Calculated properties

crystal & space group & system & theory & result & experimental value \\
\hline
Cu2BaAs2 & #139 & - & r2SCAN meta-GGA & lattice constant a 4.206 Å; lattice constant c 11.75 Å & a = 4.445, c = 10.073 Å (ThCr2Si2 type, single crystal, 300 K, single-crystal X-ray diffraction) \\
TaBiO2Se2 & #6 & - & DFT (PBEsol) & lattice constant a 5.522 Å; lattice constant b 3.532 Å; lattice constant c 6.771 Å; density 7.808 g/cm³; mean distance to the nearest neighbour 2.274 Å; mean distance from Bi to its 6 nearest neighbours 2.714 Å & - \\
NaO3Cl & #2 & chlorine-site selenium, site fraction 1/6 & DFT (PBEsol) & lattice constant a 4.101 Å; lattice constant b 5.459 Å; lattice constant c 6.563 Å; mean distance from the doped site to its 3 nearest neighbours 1.681 Å; change in volume per atom 1.662 % & - \\
Ta2NbSi6 & #21 & - & r2SCAN meta-GGA & lattice constant a 4.784 Å; lattice constant b 8.289 Å; lattice constant c 6.565 Å; density 7.951 g/cm³; mean distance to the nearest neighbour 2.569 Å; mean distance from Nb to its 10 nearest neighbours 2.699 Å & - \\
fct PtCo & - & - & DFT (PBE) & lattice constant a 2.691 Å; lattice constant c 3.726 Å; density 15.64 g/cm³; mean distance to the nearest neighbour 2.663 Å; shortest distance between two atoms 2.663 Å & a = 2.691, c = 3.684 Å (diffraction); PtCo (phase not stated): density = 15.7 g/cm³ (X-ray density) \\
Zn4CdMgO6 & #1 & - & DFT (PBEsol) & lattice constant a 3.283 Å; lattice constant b 5.283 Å; lattice constant c 8.756 Å & - \\
stannite-type copper cobalt tin sulphide & - & cobalt-site chromium, site fraction 1/4 & r2SCAN meta-GGA & lattice constant a 5.400 Å; lattice constant c 10.73 Å; mean distance from the doped site to its 4 nearest neighbours 2.367 Å; change in volume per atom 1.040 % & - \\
SnGeSeTe & #160 & - & DFT (PBEsol) & lattice constant a 4.174 Å; lattice constant c 20.86 Å; density 6.300 g/cm³; mean distance to the nearest neighbour 2.852 Å; shortest distance between two atoms 2.852 Å & - \\